| crystal | symmetry | case | method | remark | result | observed |
|---|---|---|---|---|---|---|
| NbSb | P2₁3 | - | r2SCAN | - | ρ 8.868 g/cm^3; average nearest-neighbor distance ⟨d_NN⟩ 2.771 Å; cell length a 5.438 Å; mean Sb-site bond distance (CN = 13) 3.123 Å | - |
| TaMo₂Pt | Ama2 | - | PBEsol | - | ρ 14.92 g/cm^3; average nearest-neighbor distance ⟨d_NN⟩ 2.569 Å; cell length a 4.987 Å; lattice parameter b 7.122 Å; lattice constant c 7.118 Å; average distance from Mo to its 14 nearest neighbors 2.915 Å | - |
| Cu₂Al₃ | P3̄m1 | - | r2SCAN | - | ρ 4.760 g/cm^3; average nearest-neighbor distance ⟨d_NN⟩ 2.456 Å; cell length a 4.098 Å; lattice constant c 4.990 Å; mean Cu-site bond distance (CN = 11) 2.608 Å | a = 4.106, c = 5.094 Å (powder) |
| ScV₅ | Cmmm | - | r2SCAN | - | ρ 5.623 g/cm^3; average nearest-neighbor distance ⟨d_NN⟩ 2.565 Å; cell length a 4.398 Å; lattice parameter b 9.286 Å; lattice constant c 4.333 Å; average V-site bond length (first coordination sphere) 2.794 Å | - |
| Al₄GaN₄As | Imm2 | - | r2SCAN | - | ρ 4.101 g/cm^3; average nearest-neighbor distance ⟨d_NN⟩ 1.970 Å; cell length a 3.270 Å; lattice parameter b 3.272 Å; lattice constant c 23.35 Å; mean N-site bond distance (CN = 4) 1.937 Å | - |
| Pt₃Cu | P4/mmm | - | r2SCAN | - | ρ 18.73 g/cm^3; average nearest-neighbor distance ⟨d_NN⟩ 2.668 Å; cell length a 2.747 Å; lattice constant c 7.622 Å; mean Pt-site bond distance (CN = 12) 2.748 Å | - |
| Ga₄AlP₂BiSb₂ | Cm | - | r2SCAN | - | ρ 5.316 g/cm^3; average nearest-neighbor distance ⟨d_NN⟩ 2.491 Å; cell length a 13.78 Å; lattice parameter b 4.172 Å; lattice constant c 10.24 Å; β (conventional cell) 119.5 ° | - |
| In₄BAs₄Sb | R3m | - | r2SCAN | - | ρ 5.499 g/cm^3; average nearest-neighbor distance ⟨d_NN⟩ 2.502 Å; cell length a 4.225 Å; lattice constant c 52.24 Å; mean In-site bond distance (CN = 4) 2.654 Å | - |
| Be₂Cd₃Te₅ | I4̄m2 | - | r2SCAN | - | ρ 5.531 g/cm^3; average nearest-neighbor distance ⟨d_NN⟩ 2.635 Å; cell length a 4.328 Å; lattice constant c 31.83 Å; mean Be-site bond distance (CN = 4) 2.523 Å | - |
| Ag₂B₂Te₂SSe | C2 | - | HSE06 | - | ρ 6.083 g/cm^3; average nearest-neighbor distance ⟨d_NN⟩ 2.219 Å; cell length a 10.82 Å; lattice parameter b 6.235 Å; lattice constant c 5.628 Å; β (conventional cell) 119.7 ° | - |
| Rb₂KInI₄ | P2/m | - | r2SCAN | - | ρ 3.663 g/cm^3; average nearest-neighbor distance ⟨d_NN⟩ 3.580 Å; cell length a 8.843 Å; lattice parameter b 5.108 Å; lattice constant c 8.860 Å; β (conventional cell) 109.4 ° | - |
| CSbO3 | R-3m | - | HSE06+D3 | - | ρ 4.582 g/cm^3; average nearest-neighbor distance ⟨d_NN⟩ 1.516 Å; cell length a 4.929 Å; lattice constant c 18.78 Å; average distance from Sb to its 6 nearest neighbors 2.469 Å | - |
| Zn3HgS3Se | Amm2 | - | HSE06 | - | ρ 5.359 g/cm^3; average nearest-neighbor distance ⟨d_NN⟩ 2.387 Å; cell length a 3.961 Å; lattice parameter b 7.947 Å; lattice constant c 11.26 Å; average distance from Zn to its 4 nearest neighbors 2.399 Å | - |
| CaZnO₂ | Cmcm | - | HSE06 | - | ρ 4.552 g/cm^3; average nearest-neighbor distance ⟨d_NN⟩ 2.068 Å; cell length a 3.197 Å; lattice parameter b 10.96 Å; lattice constant c 5.722 Å; mean Ca-site bond distance (CN = 6) 2.434 Å | - |
| Bi₂SbS | R3̄m | - | PBEsol | - | ρ 8.595 g/cm^3; average nearest-neighbor distance ⟨d_NN⟩ 2.997 Å; cell length a 4.458 Å; lattice constant c 19.26 Å; mean Sb-site bond distance (CN = 6) 3.113 Å | - |
| NaLi₃H₄Se₄ | C2 | - | r2SCAN | - | ρ 2.553 g/cm^3; average nearest-neighbor distance ⟨d_NN⟩ 1.870 Å; cell length a 14.12 Å; lattice parameter b 5.930 Å; lattice constant c 6.018 Å; β (conventional cell) 110.1 ° | - |
| Nb2ZnC | P63/mmc | - | r2SCAN | - | ρ 7.522 g/cm^3; average nearest-neighbor distance ⟨d_NN⟩ 2.345 Å; cell length a 3.137 Å; lattice constant c 13.63 Å; mean Zn-site bond distance (CN = 12) 2.994 Å | - |
| Ca₂MnN₂ | C2/m | - | PBEsol | not the ground state | ρ 3.660 g/cm^3; average nearest-neighbor distance ⟨d_NN⟩ 2.023 Å; cell length a 10.70 Å; lattice parameter b 4.936 Å; lattice constant c 6.462 Å; β (conventional cell) 119.9 ° | - |
| B20 RuGe | - | -1% uniaxial strain along [001] | r2SCAN | - | ρ 10.12 g/cm^3; average nearest-neighbor distance ⟨d_NN⟩ 2.447 Å; minimum distance from Ge to its nearest neighbors 2.447 Å; maximum first-shell bond length around germanium 3.033 Å; strain averaged over the two transverse directions 0.370 % | - |
| GaAlSb2 | C2/m | - | r2SCAN | - | ρ 4.779 g/cm^3; average nearest-neighbor distance ⟨d_NN⟩ 2.594 Å; cell length a 14.55 Å; lattice parameter b 4.365 Å; lattice constant c 7.558 Å; β (conventional cell) 100.0 ° | - |
| CsRbLi2Br3Cl | Amm2 | - | HSE06 | - | ρ 3.240 g/cm^3; average nearest-neighbor distance ⟨d_NN⟩ 2.751 Å; cell length a 7.807 Å; lattice parameter b 4.314 Å; lattice constant c 15.44 Å; average distance from Br to its 2 nearest neighbors 2.541 Å | - |
| SnGe₆C | Pm | - | r2SCAN | - | ρ 5.595 g/cm^3; average nearest-neighbor distance ⟨d_NN⟩ 2.260 Å; cell length a 6.375 Å; lattice parameter b 3.861 Å; lattice constant c 6.830 Å; β (conventional cell) 90.13 ° | - |
| InGa₂TeSSe | Cm | - | r2SCAN+D3(BJ) | - | ρ 4.934 g/cm^3; average nearest-neighbor distance ⟨d_NN⟩ 2.469 Å; cell length a 17.16 Å; lattice parameter b 3.906 Å; lattice constant c 10.36 Å; β (conventional cell) 107.1 ° | - |
| Sn5SiP6 | Cm | - | r2SCAN+rVV10 | - | ρ 4.371 g/cm^3; average nearest-neighbor distance ⟨d_NN⟩ 2.441 Å; cell length a 6.663 Å; lattice parameter b 11.54 Å; lattice constant c 8.282 Å; β (conventional cell) 105.6 ° | - |
| Ti₆Ga₂C | Fm3̄m | - | PBEsol | - | ρ 5.478 g/cm^3; average nearest-neighbor distance ⟨d_NN⟩ 2.246 Å; mean C-site bond distance (CN = 6) 2.069 Å | - |
| TlGaF₄ | P4/mmm | - | HSE06 | - | ρ 6.112 g/cm^3; lattice constant c 6.449 Å; mean Tl-site bond distance (CN = 8) 3.044 Å | - |
| CaCdF₄ | I4₁/amd | - | r2SCAN | - | ρ 4.778 g/cm^3; average nearest-neighbor distance ⟨d_NN⟩ 2.343 Å; cell length a 5.416 Å; lattice constant c 10.83 Å; mean Cd-site bond distance (CN = 4) 2.342 Å | - |
| zinc thioaluminate | R3̄m | - | r2SCAN+D3(BJ) | - | ρ 2.951 g/cm^3; average nearest-neighbor distance ⟨d_NN⟩ 2.249 Å; cell length a 3.647 Å; mean Zn-site bond distance (CN = 6) 2.479 Å | ZnAl2S4 (P63mc): density = 2.6 g/cm³ |
| ZrCuZn₂ | F4̄3m | - | r2SCAN | - | ρ 7.800 g/cm^3; average nearest-neighbor distance ⟨d_NN⟩ 2.703 Å; cell length a 6.242 Å; mean Cu-site bond distance (CN = 8) 2.703 Å | - |
| NbV₂ | Fd3̄m | - | r2SCAN | - | ρ 7.151 g/cm^3; average nearest-neighbor distance ⟨d_NN⟩ 2.664 Å; cell length a 7.126 Å; mean Nb-site bond distance (CN = 16) 2.987 Å | - |
| Ti2Pt3 | C2/m | - | r2SCAN | - | ρ 14.72 g/cm^3; average nearest-neighbor distance ⟨d_NN⟩ 2.680 Å; cell length a 8.745 Å; lattice parameter b 3.894 Å; lattice constant c 6.121 Å; β (conventional cell) 132.5 ° | - |
| Sr3TaN3 | Cmcm | - | r2SCAN | - | ρ 5.737 g/cm^3; average nearest-neighbor distance ⟨d_NN⟩ 2.240 Å; cell length a 9.122 Å; lattice parameter b 11.17 Å; lattice constant c 5.523 Å; average Sr-site bond length (first coordination sphere) 2.722 Å | - |